- Ca4Al2Ge2AsP [Pm]: MACE-MPA-0 (machine-learned potential) (remark: without LO-TO splitting) highest zone-center phonon 345 cm-1
- anatase titanium dioxide [I41/amd, no. 141]: PBEsol (remark: without LO-TO splitting) highest zone-center phonon 622 cm-1 [experimental value: highest zone-centre phonon 639 cm⁻¹ (anatase, powder, Raman)]
- Hf5In3 [Cmmm, no. 65]: PET-OMAD-S (machine-learned potential) (remark: without LO-TO splitting) highest zone-center phonon 161 cm-1
- Co5NbV4 [P4/mmm, no. 123]: PET-OMat-S (machine-learned potential) (remark: without LO-TO splitting) highest zone-center phonon 276 cm-1
- CoGe2Hf [P4/nmm, no. 129]: HSE06 (remark: without LO-TO splitting) highest zone-center phonon 323 cm-1
- TiCo2NiSi5 [P3m1]: GFN1-xTB (tight binding) (remark: without LO-TO splitting) highest zone-center phonon 373 cm-1
- IrRhNiAg [Cmm2]: PET-OMat-S (machine-learned potential) (remark: without LO-TO splitting) highest zone-center phonon 257 cm-1
- O7PbTi2Zr [P21/m, no. 11]: MACE-MPA-0 (machine-learned potential) (remark: without LO-TO splitting) highest zone-center phonon 788 cm-1
- Ba6Cr3O14 [P3, no. 143]: SevenNet-l3i5 (machine-learned potential) (remark: without LO-TO splitting) highest zone-center phonon 879 cm-1
- PuIr3B2 [P6/mmm], +2.4% biaxial strain in the (0001) plane, other dimensions held: MACE-MPA-0 (machine-learned potential) (remark: without LO-TO splitting) highest zone-center phonon 598 cm-1
- Al4As3InP2 [I-4m2, no. 119]: SevenNet-0 (machine-learned potential) (remark: without LO-TO splitting) highest zone-center phonon 395 cm-1
- AgNi [Pmma, no. 51]: MACE-MPA-0 (machine-learned potential) (remark: without LO-TO splitting) highest zone-center phonon 202 cm-1
- CuO2PPt [Cmc21, no. 36]: PBEsol (remark: without LO-TO splitting) highest zone-center phonon 933 cm-1
- Co3FePd [P21/m, no. 11]: PBEsol (remark: without LO-TO splitting) highest zone-center phonon 269 cm-1
- TaNbN2 [Imm2], -2% biaxial strain in the (001) plane: PBEsol (remark: without LO-TO splitting) highest zone-center phonon 608 cm-1
- Ag2AlTi [P4/mmm, no. 123]: HSE06 (remark: without LO-TO splitting) highest zone-center phonon 233 cm-1